Calculated properties

| Compound | Symmetry | Method | Result | expt. |
|---|---|---|---|---|
| Li7PbSi2 | Cmmm | DFT-PBEsol | magnetic moment per atom 0.00 μ_B/atom | - |
| Mg3SbN | Pm-3m | DFT-HSE06 | calculated direct band gap 1.56 eV | Mg3SbN (Pm-3m): smallest direct gap 1.3 eV (film, 295 K, optical absorption onset) |